r²SCAN predicts that germanium nitride in I-43d, no. 220 has a mean atomic volume of 11.3 Å³ per atom. PET-OMat-S (machine-learned potential) gives TaVC2 in R-3m, no. 166 a lowest optical phonon frequency at Γ (imaginary shown as negative) of 126.1 cm⁻¹. HSE06@PBE predicts that Bi2WO6 in Aea2 (+1.6% uniaxial strain along [001]) has a theoretical energy gap of 3.52 eV. LDA gives ordered Ti0.5Zr0.5O2 in R-3m, no. 166 (at 10 GPa) a conduction-band effective mass of 1.46 m_e. BLYP gives sulfur in Cmmm, no. 65 a mean atomic volume of 18.8 Å³ per atom. Experimentally, S (Fddd) has a volume of 26.15 Å³/atom (293 K, diffraction). GFN1-xTB (tight binding) gives B5P3As2 in R3m, no. 160 a stiffness matrix element C13 of 55.75 GPa, a stiffness matrix element C33 of 367.9 GPa, a stiffness matrix element C44 of 121.3 GPa, a polycrystalline Poisson's ratio ν (Hill average) of 0.174, an estimated Vickers hardness (empirical correlation) of 20.13 GPa and a longitudinal sound velocity vl (polycrystalline) of 9.219 km s⁻¹. PBEsol predicts that a two-dimensional (2D) nanosheet of SnZn3S2Se2 (remark: doubtful) has a conduction band minimum below the vacuum level of 4.32 eV. PBE predicts that Hf3P2S3 in P-62m, no. 189 (under biaxial strain of -3% in the (0001) plane) has a lattice strain perpendicular to the (0001) planes of 1.574 %. PBEsol gives a two-dimensional (2D) nanosheet of molybdenum ditelluride (uniaxial ε = +1.2% along the shortest lattice translation) a ΔE vs. the undeformed cell of 1.193 meV/atom and a uniaxial stress as force per unit width (positive for tension) of 0.995 N/m. PBEsol gives Ga5AlN6 in R3, no. 146 (+0.5% uniaxial deformation along [0001]) a mean atomic volume of 11.3 Å³ per atom. PW91 gives Al2Pb in Fm-3m a mean magnitude of the group velocity on the Fermi surface of 8.899 10⁵ m/s. PBEsol predicts that Fe3Sb in Pm-3m, no. 221 has a Debye temperature (elastic) of 329.0 K.